Computed values

Q: What does TM give for TiNbTe [P4/nmm, #129]?
A: The density of electronic states g(E) within roughly 0.4 eV on either side of the Fermi level is 0.750 states/eV per atom.

Q: What does r2SCAN give for the (001) surface plane of Y₂FeC₂ [C2/m, #12] (22.5 Å film)?
A: The density of electronic states g(E) within roughly 0.2 eV on either side of the Fermi level is 0.450 states/eV per atom, the spin polarization ratio near the Fermi energy is -14.54 % and the maximum spin magnetic moment on a single atom is 1.930 μ_B.

Q: What does r²SCAN+SOC give for the (110) surface plane of CuSn₂ [Fm-3m, #225] (11.3 Å film)?
A: The electron work function is 4.38 eV.

Q: What does optPBE-vdW give for the (100) surface plane of Ca₃Pd [Pnma, #62] (7.7 Å film)?
A: The electron work function is 2.79 eV.

Q: What does r2SCAN give for ordered Sc₀.₅In₀.₅N [Pmc2₁, #26]?
A: The cell length a is 3.549 Å, the b-axis lattice constant is 6.115 Å and the unit-cell edge length c is 5.504 Å.

Task: estimate the BEEF-vdW result for the (001) surface plane of Hf₂CuSi₄ [Cmcm, #63] (7.3 Å film) (remark: doubtful: it includes the strain energy of another functional's geometry).
Answer: surface energy 1.90 J m-2

Task: estimate the optPBE-vdW result for the (010) surface of LaPTe [Pnma] (10.1 Å film).
Answer: electron work function 4.17 eV

Q: What does HSE06 give for the (001) surface of TiV5W6 [Immm] (6.5 Å film)?
A: The density of electronic states g(E) within roughly 0.2 eV on either side of the Fermi level is 0.796 states/eV per atom.

Q: What does mTASK give for Te substituting for As (site 4 of 4) in Ga3Al2PAs4 [P1] (1 in 12)?
A: The computed widest band gap in the vicinity of the Fermi level is 2.364 eV and the computed electronic gap between occupied and empty levels is 0.000 eV.

Task: estimate the r2SCAN result for Lu substituting for Y in Y2Si2O7 [P21/m] (1 in 8).
Answer: ΔE_sub 0.25 eV

Task: estimate the r²SCAN+rVV10 result for a neutral nickel-on-iron antisite in CrFeNi₆ [P4/mmm, #123] (32-atom cell, from the pure elements).
Answer: formation energy 0.83 eV

Task: estimate the vdW-DF-cx result for a lutetium substitutional on zirconium (site 1 of 4) in Zr₅Te₆ [P-3m1, #164] (1 in 15) (remark: doubtful: it includes the strain energy of another functional's geometry).
Answer: ΔE_sub -0.20 eV

Task: estimate the PET-OMat-S (machine-learned potential) result for A15 Nb₃Pb.
Answer: cell volume per atom 19.5 Å^3/atom
Experimentally, it has a volume of 18.96 Å³/atom (diffraction).

Q: What does EAM (force field) give for the (001) surface plane of NiAl₁₂ [Im-3, #204] (7.5 Å film)?
A: The surface energy is 1.16 J m-2.

Q: What does vdW-DF-cx give for the (110) surface plane of RuPt [P4/mmm, #123] (5.7 Å film) (remark: doubtful: it includes the strain energy of another functional's geometry)?
A: The surface energy is 2.96 J m-2.

Q: What does HSE06 give for the (010) surface plane of MgZr₃Pt₂PdAl₂ [Amm2, #38] (12.4 Å film)?
A: The electron work function is 3.89 eV.

Q: What does HSE06 give for the (100) surface plane of ScHfTaO₆ [P4₂nm, #102] (9.6 Å film)?
A: The avg. NN distance rNN is 1.950 Å, the extent of the slab's atomic coordinates along the surface normal is 9.222 Å and the shortest interatomic distance d_min is 1.848 Å.

Task: estimate the HSE06 result for a neutral oxygen interstitial defect in BaPtTe [P6₃/mmc, #194] (24-atom cell).
Answer: computed electronic gap between occupied and empty levels 0.000 eV

Task: estimate the PBEsol result for a bismuth substitutional on tin (3-fold site) in Y₃Co₂Sn₃ [P-1, #2] (1 in 12).
Answer: density of electronic states g(E) within roughly 0.4 eV on either side of the Fermi level 0.693 states/eV per atom

Q: What does r2SCAN give for a silver substitutional on cadmium (site 2 of 6) in ordered Cd₀.₇₅Zn₀.₂₅S₀.₇₅Te₀.₂₅ [P1, #1] (1 in 12)?
A: The computed electronic gap between occupied and empty levels is 0.000 eV.

Task: estimate the MACE-MPA-0 (machine-learned potential) result for ordered Sn₀.₅Si₀.₃₇₅Ge₀.₁₂₅ [P3m1, #156].
Answer: cell volume per atom 27.7 Å^3/atom

Q: What does r2SCAN give for the (11-20) surface plane of ordered BaCd₀.₅Zn₀.₅OS [P3m1, #156] (10.2 Å film)?
A: The computed minimum direct band gap is 2.694 eV.

Q: What does MACE-MPA-0 (machine-learned potential) give for the (001) surface plane of CaNi₄Si₆ [I-42m, #121] (8.4 Å film)?
A: The surface energy is 1.16 J m-2.

Q: What does LDA give for the (010) surface plane of Ag₅SnSe₆ [C2/m, #12] (11.6 Å film)?
A: The electron work function is 5.16 eV.